Computed values

| formula | symmetry | case | functional | remark | result | experimental value |
|---|---|---|---|---|---|---|
| Cs2NaBiBr6 | Fm-3m | - | PET-MAD-S 1.6+D3(BJ) (machine-learned potential) | - | mean atomic volume 36.6 Å³/atom | - |
| C₆H₂Ga₂Cl₂O₄ | #2 | - | rVV10 | - | calculated band gap 0.92 eV | - |
| Ne | #225 | - | HISS | - | calculated minimum direct band gap 16.07 eV | Ne (Fm-3m): band gap 21.58 eV (at an unstated temperature, by optical transmission, on a film) |
| BaSrMgGa2Bi4 | Cm | - | PBEsol+D3(BJ) | doubtful | density of electronic states g(E) within roughly 0.2 eV on either side of the Fermi level 0.233 states/eV per atom | - |
| Al5 Ru1 | #123 | - | OFR2 | doubtful | density of electronic states g(E) within roughly 0.2 eV on either side of the Fermi level 0.295 states/eV per atom | - |
| Ag2 Ca1 Ge1 | #225 | - | PET-OMAD-S (machine-learned potential) | - | formation energy from the elements -0.23 eV/atom | - |
| CaB2Se4 | Cccm | - | MACE-MPA-0 (machine-learned potential) | - | Hill-averaged shear modulus GH 21.79 GPa; modulus of elasticity (Hill average) 55.10 GPa; polycrystalline Poisson's ratio ν (Hill average) 0.264; longitudinal wave speed cL in a polycrystal 4.092 km/s; speed of sound (shear waves, polycrystal) 2.316 km/s; Debye temperature derived from elastic moduli 273.4 K | - |
| C12H14N4O6Zn | P-1 | - | PET-OMAD-S+D3(BJ) (machine-learned potential) | - | lowest zone-centre optic mode frequency (negative when imaginary) 35.92 cm⁻¹ | - |
| C8H6BrN | P-1 | - | rVV10 | - | average electron effective mass 2.98 mₑ | - |
| Au1 Pd4 | #139 | - | PET-MAD-S 1.6 (machine-learned potential) | - | Hill-averaged shear modulus GH 39.71 GPa; modulus of elasticity (Hill average) 110.1 GPa; c11 216.2 GPa; c12 114.0 GPa; c13 149.2 GPa; c33 190.6 GPa | - |
| Al1 Ga1 N4 Sc2 | #82 | uniaxial strain ε = -1.5% along [110] | PBEsol | - | mean atomic volume 12.4 Å³/atom | - |
| Gd1 Te2 | #129 | - | HSE06 | - | spin polarisation near the Fermi level 12.71 %; maximum local spin moment 6.892 μ_B | - |